First-principles data

| Formula | Space group | System | Method | Remark | Result | observed |
|---|---|---|---|---|---|---|
| HfTi2Si3C6 | P31m | neutral V_Si defect, 36-atom cell, chemical potentials of the pure elements | PET-OMat-S (machine-learned potential) | - | E_f 6.76 eV | - |
| Ge3C | R3m | (11-20) surface, 3.6 Å film | DFT-PBE | - | EA 4.10 eV | - |
| half-Heusler TiNiSi | - | (110) face, 3.9 Å slab | DFT-PBEsol | - | E_surf 2.47 J/m² | - |
| Pb2SeTe | R-3m | (11-20) surface, 4.4 Å film | DFT-PBE | - | calculated lowest direct bandgap 1.353 eV | bulk PbSe0.5Te0.5 (alloy, Fm-3m): band gap 0.3 eV (300 K, optical gap) |
| Ba-122 (BaFe2As2) | - | (101) face, 3.8 Å slab | PET-OMat-S (machine-learned potential) | - | E_surf 0.82 J/m² | - |
| YGaAlN3 | Imm2 | - | DFT-PBEsol | - | unit-cell edge length a 3.075 Å; lattice parameter b 4.587 Å; c 9.241 Å; mass density 5.799 g/cm^3; mean distance to the closest neighbouring atom 2.083 Å; average distance between Ga and its 6 nearest neighbours 2.205 Å | - |
| GeSi2N4 | I-42d | neutral Li_i defect, supercell of 28 atoms | LAK | - | calculated largest gap near E_F 3.647 eV; calculated gap between the highest occupied and lowest unoccupied levels 0.000 eV | - |
| Li2BaSi | Pmmn | (100) surface, 4.7 Å film | DFT-PBE | - | EA 2.27 eV | - |
| FeVSi2 | P2_1 | (100) face, 9.1 Å slab | DFT (LDA) | doubtful | D(E) averaged from about 0.2 eV below to about 0.2 eV above E_F 1.018 states/eV per atom | - |
| β-Si3N4 | - | Se_N defect (site 1 of 2), on 1 of 16 sublattice sites | DFT-r2SCAN | - | calculated largest gap near E_F 2.091 eV; calculated gap between the highest occupied and lowest unoccupied levels 0.000 eV | undoped Si3N4 (amorphous): band gap 5.0 eV (stoichiometric) |
| CuInTe2 | P-4m2 | - | PBE+D3(BJ) | - | unit-cell edge length a 4.280 Å; c 5.823 Å; mass density 6.750 g/cm^3; mean distance to the closest neighbouring atom 2.802 Å; average layer spacing d_avg 5.823 Å | CuInTe2 (chalcopyrite, I-42d): density 6.1 g/cm³ |
| ScAlN2 | Pna21 | (010) surface, 6.8 Å film | DFT (LDA) | doubtful: it includes the strain energy of another functional's geometry | E_surf 2.09 J/m² | - |
| PtS2 | - | neutral V_S defect in a sheet, biaxial strain ε_∥ = +2%, cell size 36 atoms | DFT-PBEsol | doubtful | ionization energy 5.78 eV | - |
| β-Ge3N4 | - | (0001) face, 7.8 Å slab | DFT-PBEsol | - | ionization energy 5.78 eV | - |
| alpha-Ga2O3 | R-3c | (0001) face, 9.1 Å slab | PBE+D3(BJ) | - | ionization energy 6.84 eV | - |
| CaFe2PAs | I4mm | (100) surface, 5.7 Å film | DFT (LDA) | doubtful | calculated E_gap 0.00 eV | - |
| BaSr2CdGe4Si | Cm | - | BLYP | doubtful: it includes the strain energy of another functional's geometry | formation energy -0.33 eV/atom | - |
| ScNi2 | Fd-3m | Fe substituting for Ni, 1 in 16 | DFT-r2SCAN | - | D(E) averaged from about 0.4 eV below to about 0.4 eV above E_F 0.729 states/eV per atom; spin polarization P close to the Fermi level -13.07 %; net μ_spin per cell 2.694 μB; largest local spin magnetic moment μ_spin 2.725 μB | - |
| SnSiC2 | I-42d | - | PET-OMat-S (machine-learned potential) | - | volume per atom 13.1 A^3/atom | - |
| Au2As3 | C2/m | - | PET-OMat-S (machine-learned potential) | - | compression modulus 62 GPa | - |
| FeCoB | Fmmm | (110) surface, 5.3 Å film | DFT-PBEsol | - | magnetic moment per atom 1.05 μB/atom | - |
| WN | P3m1 | C_N defect, +1.2% (0001) epitaxial strain, dopant fraction 1/18 | AM05 | - | D(E) averaged from about 0.4 eV below to about 0.4 eV above E_F 0.505 states/eV per atom | - |
| Au | - | (111) face, 12.0 Å slab | DFT-PBE | - | E_surf 0.75 J/m² | Au (fcc, Fm-3m): mean surface energy 1.4 J/m² |
| cryolite-type Na3ScCl6 | - | (010) face, 14.4 Å slab | DFT-PBE | - | mean distance to the closest neighbouring atom 2.558 Å; distance between the top and bottom atomic planes of the slab 13.48 Å; minimum nearest-neighbour distance 2.375 Å | - |